First-principles data

When RbOsF6 (#166) is calculated with HSE06 (remark: without LO-TO splitting), the highest-frequency Γ mode without LO–TO splitting is 695 cm-1.
We ran r2SCAN on B6P2AsSb3 (#156) (biaxially strained by -1.6% in the (10-10) plane) and found that its wavenumber of the lowest-lying optical phonon at the Brillouin zone centre (negative if imaginary) is 65.72 cm-1.
When BaGeF6 (R-3) is calculated with PBEsol, the one-third of the trace of the high-frequency dielectric tensor is 2.149, the n∞ (orientational average) is 1.466 and the optical anisotropy Δn (ne − no) is 0.007.
We ran SevenNet-l3i5 (machine-learned potential) on K4Pd2SO5 (#8) and found that its E_f is -0.75 eV/atom.
We ran DD-r2SCANH+SOC on InSbS3 (#36) and found that its calculated energy gap is 1.25 eV.
We ran PBEsol on NaCuC2 (#123) and found that its calculated Eg (direct) is 0.922 eV.
We ran PBEsol on Nb11Os (#71) and found that its wavenumber of the lowest-lying optical phonon at the Brillouin zone centre (negative if imaginary) is 115.0 cm-1.
We ran r2SCAN on ordered Ga0.6Al0.4P0.6Sb0.4 (#160) (remark: doubtful: the gap is so narrow that the bands may be crossed or inverted) and found that its calculated Eg (direct) is 0.060 eV.
We ran HSE06 on MgTaRh2 (P4/mmm) (on the lattice of MgWRh2) and found that its calculated energy gap is 0.00 eV.
We ran PBEsol on Mo2Al3 (#12) (remark: without LO-TO splitting) and found that its highest-frequency Γ mode without LO–TO splitting is 374 cm-1.
When K2NiF4-type dicalcium silicate is calculated with PBEsol, the cell volume per atom is 10.5 A^3/atom. Experiment gives Ca2SiO4 (P21/c) a volume of 12.33 Å³/atom (diffraction).
We ran HSE06 on KAgH2F4 (#97) and found that its density is 3.675 g/cm³, its mean NN distance is 1.523 Å, its a-axis lattice constant is 5.552 Å, its cell length c is 6.596 Å and its mean distance d_avg of the 8 nearest atoms from the Ag site is 2.695 Å.
We ran GFN1-xTB (tight binding) on SnGe (F-43m) (-1.5% biaxial strain in the (110) plane) and found that its total energy per atom referenced to zero strain is 3.304 meV atom⁻¹ and its average in-plane stress (tensile positive) is -1.310 GPa.
We ran PBEsol+DMFT on Sr2Cr3As2O2 (#119) (under biaxial strain of -3% in the (001) plane, other dimensions fixed) and found that its maximum PM-phase persistent d-shell moment is 3.609 Bohr magnetons and its largest instantaneous d-electron local moment is 3.722 Bohr magnetons.
When InGaS2 (I4/mcm) is calculated with LDA, the E_f is -0.72 eV/atom.
When α-VIr (uniaxial ε_[100] = -1.5%, ε⊥ = 0) is calculated with HSEsol (remark: without LO-TO splitting), the highest-frequency Γ mode without LO–TO splitting is 415 cm-1.